We ran DFT (PBEsol) on tantalum diarsenide (I4/mmm) and found that its second-order elastic constant C<sub>13</sub> is 91.38 GPa, its second-order elastic constant C<sub>33</sub> is 291.6 GPa, its second-order elastic constant C<sub>44</sub> is 76.16 GPa, its Poisson's ratio (Hill) is 0.261, its speed of sound (longitudinal, polycrystalline) is 5.012 km/s and its transverse wave speed c<sub>T</sub> in a polycrystalline solid is 2.849 km/s.

We ran DFT-LDA on AlB2P2As (I-4m2) and found that its second-order elastic constant C<sub>13</sub> is 73.28 GPa, its second-order elastic constant C<sub>33</sub> is 257.3 GPa, its second-order elastic constant C<sub>44</sub> is 106.8 GPa, its Poisson's ratio (Hill) is 0.200, its empirical Vickers hardness estimate is 14.29 GPa and its speed of sound (longitudinal, polycrystalline) is 8.479 km/s.

We ran DFT (PBEsol) on BeHgZnTe3 (P3m1, no. 156) and found that its second-order elastic constant C<sub>13</sub> is 31.53 GPa, its second-order elastic constant C<sub>33</sub> is 99.53 GPa, its second-order elastic constant C<sub>44</sub> is 19.68 GPa, its Poisson's ratio (Hill) is 0.306, its speed of sound (longitudinal, polycrystalline) is 3.470 km/s and its transverse wave speed c<sub>T</sub> in a polycrystalline solid is 1.834 km/s.

We ran DFT (PBEsol) on wurtzite BP (P63mc) and found that its second-order elastic constant C<sub>13</sub> is 28.29 GPa, its second-order elastic constant C<sub>33</sub> is 464.4 GPa, its second-order elastic constant C<sub>44</sub> is 133.7 GPa, its Poisson's ratio (Hill) is 0.135, its empirical Vickers hardness estimate is 24.72 GPa and its speed of sound (longitudinal, polycrystalline) is 11.37 km/s. Experiment gives BP (F-43m) a Poisson's ratio of 0.19 and a Knoop hardness of 32 GPa.

We ran DFT (PBEsol) on ordered Ta<sub>0.5</sub>Nb<sub>0.5</sub>C (R-3m) and found that its second-order elastic constant C<sub>13</sub> is 210.7 GPa, its second-order elastic constant C<sub>33</sub> is 573.9 GPa, its second-order elastic constant C<sub>44</sub> is 265.7 GPa, its Poisson's ratio (Hill) is 0.223, its speed of sound (longitudinal, polycrystalline) is 7.505 km/s and its transverse wave speed c<sub>T</sub> in a polycrystalline solid is 4.483 km/s.

We ran DFT (PBEsol) on rhombohedral tetraaluminium tricarbide (pressure: 20 GPa) and found that its second-order elastic constant C<sub>13</sub> is 99.39 GPa, its second-order elastic constant C<sub>33</sub> is 495.9 GPa, its second-order elastic constant C<sub>44</sub> is 112.6 GPa, its Poisson's ratio (Hill) is 0.271, its speed of sound (longitudinal, polycrystalline) is 11.19 km/s and its transverse wave speed c<sub>T</sub> in a polycrystalline solid is 6.273 km/s.

We ran DFT (PBEsol) on AlGaP2 (R3m) and found that its second-order elastic constant C<sub>13</sub> is 43.93 GPa, its second-order elastic constant C<sub>33</sub> is 170.4 GPa, its second-order elastic constant C<sub>44</sub> is 43.36 GPa, its Poisson's ratio (Hill) is 0.260, its empirical Vickers hardness estimate is 7.429 GPa and its speed of sound (longitudinal, polycrystalline) is 6.833 km/s.

We ran PBE+D3(BJ) on 2H-stannic sulfide (biaxially strained by +2% in the (0001) plane) and found that its second-order elastic constant C<sub>13</sub> is 14.04 GPa, its second-order elastic constant C<sub>33</sub> is 27.26 GPa, its second-order elastic constant C<sub>44</sub> is 12.65 GPa, its E<sub>strained</sub> − E<sub>unstrained</sub> is 7.436 meV/atom, its avg. in-plane stress (+ = tension) is 2.710 GPa and its Poisson's ratio (Hill) is 0.222. Experimentally, unstrained SnS2 (2H (also labelled 1T), trigonal berndtite, P-3m1) has a C33 of 39 GPa (single crystal, 295 K, rho*v_L^2 from time-domain Brillouin scattering velocity).

When ordered AlAs<sub>0.25</sub>P<sub>0.75</sub> (P-4m2) is calculated with DFT (PBEsol), the second-order elastic constant C<sub>13</sub> is 63.22 GPa, the second-order elastic constant C<sub>33</sub> is 122.2 GPa, the second-order elastic constant C<sub>44</sub> is 57.37 GPa, the Poisson's ratio (Hill) is 0.274, the empirical Vickers hardness estimate is 6.667 GPa and the speed of sound (longitudinal, polycrystalline) is 7.227 km/s.

When NiCuAl2 (P4/mmm) is calculated with r2SCAN meta-GGA, the second-order elastic constant C<sub>13</sub> is 132.1 GPa, the second-order elastic constant C<sub>33</sub> is 198.0 GPa, the second-order elastic constant C<sub>44</sub> is 125.3 GPa, the polarization-averaged intraband plasma energy is 6.706 eV, the ω<sub>p</sub> (basal plane) is 6.940 eV and the c-axis unscreened plasma energy is 6.211 eV.

When Co<sub>2</sub>RuTa (P4/mmm) is calculated with DFT (PBEsol), the second-order elastic constant C<sub>13</sub> is 205.7 GPa, the second-order elastic constant C<sub>33</sub> is 409.1 GPa, the second-order elastic constant C<sub>44</sub> is 188.9 GPa, the Poisson's ratio (Hill) is 0.288, the speed of sound (longitudinal, polycrystalline) is 5.947 km/s and the transverse wave speed c<sub>T</sub> in a polycrystalline solid is 3.244 km/s.

We ran DFT (PBEsol) on BPSe4 (I-4) and found that its second-order elastic constant C<sub>13</sub> is 28.43 GPa, its second-order elastic constant C<sub>33</sub> is 51.18 GPa, its second-order elastic constant C<sub>44</sub> is 33.73 GPa, its Poisson's ratio (Hill) is 0.226, its speed of sound (longitudinal, polycrystalline) is 3.593 km/s and its transverse wave speed c<sub>T</sub> in a polycrystalline solid is 2.139 km/s.

When BeCdSSe (P3m1) is calculated with DFT (PBEsol), the second-order elastic constant C<sub>13</sub> is 42.73 GPa, the second-order elastic constant C<sub>33</sub> is 160.6 GPa, the second-order elastic constant C<sub>44</sub> is 23.39 GPa, the Poisson's ratio (Hill) is 0.323, the speed of sound (longitudinal, polycrystalline) is 4.537 km/s and the transverse wave speed c<sub>T</sub> in a polycrystalline solid is 2.322 km/s.

When AlB2-type NbB2 (P6/mmm) is calculated with DFT (PBEsol), the second-order elastic constant C<sub>13</sub> is 197.0 GPa, the second-order elastic constant C<sub>33</sub> is 464.1 GPa, the second-order elastic constant C<sub>44</sub> is 235.4 GPa, the Poisson's ratio (Hill) is 0.210, the speed of sound (longitudinal, polycrystalline) is 9.225 km/s and the transverse wave speed c<sub>T</sub> in a polycrystalline solid is 5.586 km/s.

We ran DFT (PBEsol) on AuCuSn2 (P-3m1) and found that its second-order elastic constant C<sub>13</sub> is 63.66 GPa, its second-order elastic constant C<sub>33</sub> is 174.1 GPa, its second-order elastic constant C<sub>44</sub> is 43.39 GPa, its polarization-averaged intraband plasma energy is 7.814 eV, its ω<sub>p</sub> (basal plane) is 8.217 eV and its c-axis unscreened plasma energy is 6.938 eV.

When Nb<sub>3</sub>Ti (P4/mmm) is calculated with DFT (PBEsol), the second-order elastic constant C<sub>13</sub> is 131.1 GPa, the second-order elastic constant C<sub>33</sub> is 210.6 GPa, the second-order elastic constant C<sub>44</sub> is 3.47 GPa, the polarization-averaged intraband plasma energy is 7.184 eV, the ω<sub>p</sub> (basal plane) is 7.398 eV and the c-axis unscreened plasma energy is 6.735 eV.